Task: estimate the PBE0 result for hashemite (barium chromate(VI)).
Answer: ΔHf -2.26 eV/atom
Experiment gives BaCrO4 (Pnma) a formation enthalpy of -1428 kJ/mol, or -2.4667 eV/atom (298 K).

Q: What does B3LYP give for indium tribromide [C2/m] (remark: it relaxed far from the starting structure)?
A: The theoretical minimum direct band gap is 4.16 eV.

Task: estimate the G₀W₀@r²SCAN result for alpha-SnSe [Pnma] (on the r2SCAN+rVV10 structure).
Answer: theoretical E_gap 1.30 eV
When it is measured, the band gap is 0.9 eV (orthorhombic GeS type).

Q: What does RPBE give for Li2Pd3B [P4_332]?
A: The longitudinal acoustic velocity (vL) is 4.58 km s⁻¹, the speed of sound (shear) is 2.03 km s⁻¹ and the T_Debye is 282 K.
Experiment gives Li2Pd3B (P4332) a Debye temperature of 228 K (from the heat capacity).

Q: What does revPBE+D3 give for B1 hafnium monocarbide?
A: The bulk modulus B0 is 245 GPa.
In the lab, it shows a bulk modulus of 241 GPa (298 K).

Q: What does vdW-DF-cx give for Rb3Nb2AsSe11 [Cc]?
A: The theoretical minimum direct band gap is 1.17 eV.

Task: estimate the HSE06+D3 result for α-Sn [Fd-3m].
Answer: lattice parameter a 6.461 Å
As measured, Sn (Fd-3m) has a = 6.489 Å (α (gray tin, diamond cubic), 298 K).

Task: estimate the G₀W₀@r²SCAN result for ScSI [Pmmn] (on the r2SCAN+rVV10 structure).
Answer: theoretical minimum direct band gap 3.47 eV

Task: estimate the BLYP result for RbTiO(AsO4) [Pna21].
Answer: lattice parameter a 13.606 Å, unit cell dimension b 6.843 Å and unit-cell parameter c 11.012 Å
Experiment gives it a = 13.26, b = 6.677, c = 10.766 Å (295 K, diffraction, on the paper's own axes).

Q: What does r²SCAN0 give for ordered scheelite-type bismuth iron molybdate?
A: The theoretical E_gap is 4.78 eV.

Task: estimate the rev-vdW-DF2 result for ordoñezite (zinc antimonate).
Answer: mean atomic volume 11.6 Å3/atom
In the lab, it shows a volume of 11.19 Å³/atom (diffraction).

Task: estimate the PBE result for cadmium orthostannate [Pbam].
Answer: mean atomic volume 13.2 Å3/atom
In the lab, it shows a volume of 12.51 Å³/atom (diffraction).

Task: estimate the G₀W₀@r²SCAN, plus r²SCAN's shift by spin-orbit coupling result for NaAsS2 [P2_1/c] (r²SCAN-relaxed geometry).
Answer: theoretical minimum direct band gap 2.52 eV
Measurements on it find a band gap of 2.23 eV.

Task: estimate the PBE+U result for dimolybdenum trisulfide [P2_1/m].
Answer: lattice parameter a 6.483 Å, unit cell dimension b 3.602 Å, unit-cell parameter c 9.252 Å and angle between the a and c axes 103.07 °

Q: What does B3LYP give for LaPt [Cmcm]?
A: The ΔHf is -1.48 eV/atom.
In the lab, it shows a formation enthalpy of -1.03 eV/atom (298 K, high temperature calorimetry).

Q: What does LDA give for Nb2AlC MAX phase [P63/mmc]?
A: The ΔHf is -0.58 eV/atom.

Q: What does BLYP give for Pb3Bi2S6 [Cmcm]?
A: The mean atomic volume is 28.7 Å3/atom.
As measured, it has a volume of 25.89 Å³/atom (diffraction).

Q: What does HSEsol give for SrCd2Sb2 [P-3m1]?
A: The mean atomic volume is 29.6 Å3/atom.
In experiments on SrCd2Sb2 (P-3m1), the volume is 30.04 Å³/atom (diffraction).

Q: What does r²SCAN0 give for mercury indium selenide [I-4]?
A: The mean atomic volume is 29.1 Å3/atom.
When it is measured, the volume is 28.00 Å³/atom (diffraction).

Task: estimate the MS2 result for strontianite (SrCO3) [Pnma].
Answer: bulk modulus B0 64 GPa
As measured, SrCO3 (Pnma) has a bulk modulus of 58 GPa (strontianite, diamond-anvil direct volume measurement).

Q: What does PBEsol give for aluminium?
A: The lattice parameter a is 4.015 Å.
In experiments on it, a = 4.05 Å.

Q: What does revPBE give for Au2HfAl [Fm-3m]?
A: The ΔHf is -0.49 eV/atom.

Task: estimate the revPBE result for zinc aluminate spinel.
Answer: theoretical E_gap 3.80 eV

Q: What does r²SCAN+rVV10 give for Ni2B [I4/mcm]?
A: The lattice parameter a is 4.917 Å and the unit-cell parameter c is 4.201 Å.
In the lab, Ni2B (I4/mcm) shows a = 4.99, c = 4.245 Å (CuAl2 type (C16), X-ray diffraction).

Q: What does AM05 give for cubic barium titanium oxide?
A: The c33 is 308 GPa, the c44 is 125 GPa and the c66 is 125 GPa.
Experiment gives BaTiO3 (Pm-3m) a C44 of 119 GPa (cubic).

Task: estimate the r²SCAN+D3 result for β-strontium carbodiimide.
Answer: lattice parameter a 3.952 Å and unit-cell parameter c 15.096 Å
In the lab, SrCN2 (R-3m) shows a = 3.973, c = 15.028 Å (293 K, diffraction).

Task: estimate the HSE06+D3 result for Li2CdGeS4 [Pmn21].
Answer: theoretical E_gap 3.63 eV
In the lab, Li2CdGeS4 (Pmn21) shows a band gap of 3.05 eV (powder, diffuse reflectance).

Q: What does B3LYP give for K3GdF6 [P2_1/c]?
A: The lattice parameter a is 6.421 Å, the unit cell dimension b is 6.681 Å, the unit-cell parameter c is 11.123 Å and the angle between the a and c axes is 123.96 °.
In experiments on K3GdF6 (P21/c), a = 6.376, b = 6.592 Å (single crystal, single-crystal X-ray diffraction, on the paper's own axes).

Task: estimate the optB86b-vdW result for HfAu2 [I4/mmm].
Answer: mean atomic volume 18.3 Å3/atom

Q: What does revTPSS give for ErAG [Ia-3d]?
A: The longitudinal acoustic velocity (vL) is 7.16 km s⁻¹, the speed of sound (shear) is 4.11 km s⁻¹ and the T_Debye is 616 K.
Experiment gives it a Debye temperature of 630 K.

Q: What does revTPSS give for kagome CsTi3Bi5?
A: The net spin moment is 0.00 μ_B/atom.

Task: estimate the r²SCANh result for beta-MnS [F-43m].
Answer: spin moment of manganese 4.25 Bohr magnetons
In experiments on it, the ordered moment is 5 μB (β, zinc blende, for Mn).